LDA gives HfTi2VN4 (P3m1) a volume of 9.4 Å³/atom. CHGNet 0.3.0 (machine-learned potential) predicts that Sr2NI (P63/mmc) (under 0.5 GPa) has a volume of 27.5 Å³/atom. As measured, Sr2NI (R-3m) at ambient pressure has a volume of 26.69 Å³/atom (150 K, diffraction). PET-OMat-S (machine-learned potential) predicts that Mg3NSb (Pm-3m) has a volume of 16.8 Å³/atom. SevenNet-l3i5 (machine-learned potential) gives Sr2CaRuO6 (I4/m) a volume of 14.1 Å³/atom.